{"compound": "Hf2VN3", "space_group": "Immm, no. 71", "system": "spins alternating (001) planes", "method": "r2SCAN", "density of electronic states g(E) within roughly 0.4 eV on either side of the Fermi level [states/eV per atom]": 0.291, "largest local magnetic moment (spin contribution) [μB]": 1.736}
{"compound": "Sc2NAs", "space_group": "P3m1, no. 156", "method": "PET-OMat-S (machine-learned potential)", "volume [Å³/atom]": 20.3}
{"compound": "Se", "space_group": "P3121, no. 152", "system": "+1.5% biaxial strain in the (0001) plane", "method": "PBE+D3(BJ)", "remark": "doubtful", "average high-frequency dielectric constant": 19.05, "expt.": "unstrained Se (P3121): electronic permittivity 13.3 (along c, 298 K, crystalline)"}
{"compound": "Mg3SbBi", "space_group": "P3m1, no. 156", "system": "+0.8% biaxial strain in the (0001) plane", "method": "PBEsol", "lowest zone-center optical phonon frequency (negative if imaginary) [cm-1]": 63.15}
{"compound": "spinel Fe2GeO4", "method": "WC", "net spin moment [μB per atom]": 1.14}
{"compound": "PdNi3GeSi3", "space_group": "Pm", "method": "r2SCAN", "density of electronic states g(E) within roughly 0.2 eV on either side of the Fermi level [states/eV per atom]": 0.257}
{"compound": "SbVSe4", "space_group": "P-6m2, no. 187", "system": "+3% biaxial strain in the (11-20) plane", "method": "LDA", "net spin moment [μB per atom]": 0.15}
{"compound": "ZnHgSSe", "space_group": "R3m, no. 160", "system": "+2% uniaxial strain along [11-20]", "method": "PBE+D3", "calculated smallest valence-to-conduction band gap at the same k-point [eV]": 0.217}
{"compound": "AgSbO3", "space_group": "R-3, no. 148", "system": "on the lattice of NaSbO3", "method": "PBEsol", "average distance from each atom to its closest neighbor [Å]": 2.059, "mean distance d_avg of the 6 nearest atoms from the Ag site [Å]": 2.451}
{"compound": "Hf2NbMoN4", "space_group": "P3m1, no. 156", "system": "+1.6% biaxial strain in the (0001) plane", "method": "PBE", "lattice constant a [Å]": 3.054, "lattice parameter c [Å]": 11.41, "mass per unit volume [g/cm3]": 10.84, "average distance from each atom to its closest neighbor [Å]": 2.256, "minimum distance from Hf to its nearest neighbors [Å]": 2.255, "longest Hf–neighbour distance in the first coordination sphere [Å]": 2.292}
{"compound": "HgS", "space_group": "P63mc, no. 186", "system": "-2% uniaxial strain along [11-20]", "method": "SevenNet-l3i5 (machine-learned potential)", "volume [Å³/atom]": 26.9, "expt.": "unstrained HgS (F-43m): volume 25.05 Å³/atom (diffraction)"}
{"compound": "SiGe", "space_group": "P63/mmc", "method": "PBEsol", "ΔE_f [eV per atom]": 0.27}